Task: estimate the DFT-PBEsol result for Pt<sub>4</sub>MgGa<sub>5</sub> (Cm, no. 8) (+1% axial strain in the [001] direction).
Answer: volume 16.5 Å^3/atom

Q: What does CHGNet 0.3.0 (machine-learned potential) give for MgSiO<sub>3</sub> post-perovskite (+1.2% axial strain in the [100] direction)?
A: The volume is 8.4 Å^3/atom.
Experimentally, unstrained MgSiO3 (Pbca) has a volume of 10.41 Å³/atom (diffraction).

Q: What does DFT-HSE06 give for Ir<sub>2</sub>NbGe<sub>2</sub> (I4/mmm, no. 139)?
A: The volume is 16.0 Å^3/atom.

Task: estimate the PET-OMat-S (machine-learned potential) result for MgCdZnSe<sub>3</sub> (P6<sub>3</sub>mc, no. 186) (P = 3 GPa).
Answer: volume 25.3 Å^3/atom

Task: estimate the PET-OMAD-S (machine-learned potential) result for AuBiTe (C2/c) (remark: doubtful: it relaxed to a cell whose proportions differ from the given one's by over 8%).
Answer: volume 27.1 Å^3/atom

Task: estimate the DFT-r2SCAN result for Ti<sub>3</sub>FeTe<sub>6</sub> (R-3, no. 148).
Answer: volume 23.6 Å^3/atom

Task: estimate the SevenNet-l3i5 (machine-learned potential) result for SiSn (I-4, no. 82).
Answer: volume 27.5 Å^3/atom

Q: What does DFT-PBEsol give for Mg4SSe2Te (I-42m)?
A: The volume is 26.8 Å^3/atom.

Task: estimate the DFT-PBEsol result for Pb<sub>4</sub>Hg<sub>3</sub>S<sub>6</sub>Se (R3m, no. 160).
Answer: volume 30.5 Å^3/atom

Task: estimate the rev-vdW-DF2 result for In2SeS (P-6m2) (+2% biaxial strain in the (0001) plane).
Answer: volume 29.2 Å^3/atom

Q: What does WC give for CdGa<sub>4</sub>Sb<sub>4</sub>S (R3m, no. 160) (+0.8% axial strain in the [11-20] direction)?
A: The volume is 28.4 Å^3/atom.

Task: estimate the DFT-r2SCAN result for Zn<sub>2</sub>Ge<sub>2</sub>PAs<sub>3</sub> (P1, no. 1) (+2% axial strain in the [100] direction).
Answer: volume 22.2 Å^3/atom